Computed values

With r2SCAN+rVV10, we obtain for TlSeS [No. 15] a cell volume per atom of 27.7 Å^3/atom. With r2SCAN+rVV10, we obtain for Sn5Te6 [No. 12] a bulk modulus K of 39 GPa. With DFT (r2SCAN), we obtain for cubic perovskite SrSiO3 a total magnetic moment per atom of 0.00 Bohr magnetons per atom. With hybrid DFT (HSE06), we obtain for pyrochlore Dy2Sn2O7 a formation energy per atom of -2.67 eV atom⁻¹. Experiment gives Dy2Sn2O7 (Fd-3m) a formation enthalpy of -3072 kJ/mol (drop solution calorimetry with the oxides' enthalpies). Calculations on Bi3ScO6 [R-3] with DFT (r2SCAN) (remark: the crystal is unstable) yield a ΔE for O2 release of 4.02 eV per molecule. Calculations on the (100) facet of BaBS3 [No. 14] with DFT (r2SCAN) yield an E_surf of 0.33 J/m². Calculations on the (10-12) surface of Nd10In3Te3 [P-62m] with DFT (r2SCAN) yield an E_vac − E_F of 3.25 eV. Calculations on Ba3Al5 [P63/mmc] with DFT (r2SCAN) yield a G-modulus of 23.2 GPa and an E-modulus of 57 GPa. With DFT (r2SCAN), we obtain for CrNiAs2 [No. 164] a total magnetic moment per atom of 0.00 Bohr magnetons per atom. Calculations on the (111) facet of NaAgCdS2 [No. 10] with r2SCAN+rVV10 yield an E_surf of 0.44 J/m². Calculations on Co5Sn7 [I4mm] with DFT (r2SCAN) yield a total magnetic moment per atom of 0.00 Bohr magnetons per atom. Calculations on calcite-type FeBO3 [R-3c] with r2SCAN+U yield a cell volume per atom of 9.0 Å^3/atom. In the lab, it shows a volume of 8.95 Å³/atom (diffraction). With DFT (r2SCAN), we obtain for MgGaO(PO4) [No. 15] a formation energy per atom of -2.53 eV atom⁻¹. Calculations on ZrFe4As2 [No. 136] with PBEsol+DMFT at 600 K with a fixed double counting, paramagnetic yield a DMFT gap in the paramagnetic phase of 0.0 eV, a DMFT mass enhancement of 2.80, a Sommerfeld coefficient γ per formula unit from DMFT of 111.8 mJ/(mol K²), a maximum DMFT instantaneous local moment √⟨m_z²⟩ of 2.12 μ_B and a DMFT long-time local moment along one axis in the paramagnetic state, maximum over sites of 1.30 μ_B. With DFT (r2SCAN), we obtain for NaScZrO4 [Pmc21] a bulk modulus K of 121 GPa. Calculations on the (100) facet of Rh7Pt [No. 225] with DFT (r2SCAN) yield an E_surf of 2.56 J/m². With DFT (r2SCAN), we obtain for auricupride (Cu3Au) a formation energy per atom of -0.04 eV atom⁻¹. Experiment gives it a formation enthalpy of -29 kJ/mol (320 K). Calculations on zinc-blende ZnSe with derived from G0W0 from HSE06 yield a G₀W₀ quasiparticle gap opening relative to HSE06 of 0.58 eV. Calculations on ferroelectric RbH2PO4 [No. 43] with DFT (r2SCAN) yield a total magnetic moment per atom of 0.00 Bohr magnetons per atom. Calculations on sulvanite Cu3NbTe4 [No. 215] (reaction: uptake_Te) with the RPA on a reaction (on r2SCAN's orbitals, with some energies from r2SCAN+rVV10) (remark: with the correction of another form of a product) yield an energy given off on taking up solid Te by the RPA of 0.00 eV per Te atom. Calculations on Ru2MoGa [No. 225] (double counting: fixed, bands: r2scan, kelvin: 600) with r2SCAN+DMFT at 600 K with a fixed double counting, paramagnetic yield a DMFT gap in the paramagnetic phase of 0.0 eV, a DMFT mass enhancement of 1.26, a Sommerfeld coefficient γ per formula unit from DMFT of 13.4 mJ/(mol K²) and an instantaneous local moment from dynamical mean-field theory of 1.787 μ_B. With DFT (r2SCAN), we obtain for the (311) surface of Ti2Ni [Fd-3m] an E_surf of 2.21 J/m². With DFT (r2SCAN), we obtain for Sc2(CN2)3 [R-3c] a formation energy per atom of -0.86 eV atom⁻¹. With DFT (r2SCAN), we obtain for bridgmanite (MgSiO3) [Pnma] a bulk modulus K of 257 GPa. Experimentally, it has a bulk modulus of 260 GPa (perovskite, isothermal, pressure derivative assumed 4.0, static compression). Calculations on Y3CuGeSe7 [No. 173] with DFT (r2SCAN) yield a formation energy per atom of -1.48 eV atom⁻¹. Calculations on Ca10Si3O12(SO4)3F2 [No. 6] with DFT (r2SCAN) yield a cell volume per atom of 12.7 Å^3/atom. Calculations on AgMgGaSe3 [No. 8] with a photovoltaic cell's simulation (drift-diffusion, with HSE06's gap and AMSET on r2SCAN's bands) yield a monochromatic cell efficiency η at 520 nm of 27.6 %, a FF (laser, λ = 520 nm) of 79 %, a short-circuit current per unit incident power under 520 nm laser illumination of 407 mA/W and an open-circuit voltage (V_OC) at a laser wavelength of 520 nm of 0.85 V. Calculations on Y2Ni12Ge7 [P-6] with DFT (r2SCAN) yield a G-modulus of 53 GPa and an E-modulus of 143 GPa. Calculations on the (110) facet of Tl2MnSnTe4 [No. 121] with r2SCAN+rVV10 yield an IP of 4.67 eV. Calculations on K2CuP [No. 63] with r2SCAN+rVV10 yield a total magnetic moment per atom of 0.00 Bohr magnetons per atom. Calculations on the (21-34) facet of Ca3TeO6 [No. 148] with DFT (r2SCAN) yield an E_surf of 1.18 J/m². Calculations on Rh2AgZn3 [No. 65] with DFT (r2SCAN) yield a calculated density of 10.16 g/cm3, a signed distance to the hull of all other phases (positive above) of -1 meV atom⁻¹, an E_coh of 3.40 eV atom⁻¹ and a density of states at the Fermi energy of 0.14 per eV per atom.